GaTi₂ [#194], biaxially strained by -3% in the (0001) plane / LDA / computed bandgap energy 0.0 eV
brucite-type CdH₂O₂ / r²SCAN+D3(BJ) / hole effective mass (harmonic mean over directions) 1.144 m₀
C₆Y [#221] / r²SCAN (remark: doubtful) / calculated density 3.999 g/cm³ / mean C-site bond distance (CN = 5) 1.820 angstrom
α-diplatinum silicide, external pressure of 2 GPa / PBEsol / dilatation ΔV/V -0.849 %
niobium iron antimonide (NbFeSb) [#216], external pressure of 6 GPa / PBEsol / atomic volume 16 Å3/atom
AuAlGa [F-43m], 1 + 1 superlattice / PBEsol (remark: doubtful) / EPC constant λ 0.417
rock-salt magnesium sulphide / PET-MAD-S 1.6 (machine-learned potential) / lattice thermal conductivity at 300 K, averaged over x, y and z 17.59 W m⁻¹ K⁻¹ / κl,avg (300 K, no isotope scattering) 18.60 W m⁻¹ K⁻¹
zinc telluride (ZnTe), uniaxially strained by +3% along [111], zero transverse strain / PET-OMAD-S+D3(BJ) (machine-learned potential) / E_strain 7.160 meV per atom / σ (uniaxial, tension positive) 2.774 GPa
cubic Laves phase Zn₂Zr / r²SCAN (remark: doubtful) / EPC constant λ 0.961 / electron mean free path at 300 K 1.462 nm
CTaV [#156] / PET-OMat-S (machine-learned potential) / frequency of the lowest Γ-point optical mode (negative values denote imaginary frequencies) 171.2 cm^-1
KSe₃Ta [#221] / PBEsol / electronic DOS in a window of about ±0.2 eV centered on the Fermi energy 0.422 states/eV per atom
CuInNi [#107] / PBEsol / formation enthalpy 0.0 eV atom⁻¹
NbWMo2 [Fm-3m] / PBEsol / Debye characteristic temperature from elastic data 414.8 K
ScYGaN3 [P3m1] / LDA / effective mass of electrons 0.35 m₀
AuGa [#129] / MACE-MPA-0 (machine-learned potential) / atomic volume 18 Å3/atom [measured: AuGa (Pnma): volume = 17.14 Å³/atom (diffraction)]
CMoN₂Nb₂ [#187] / PBE / atomic volume 11 Å3/atom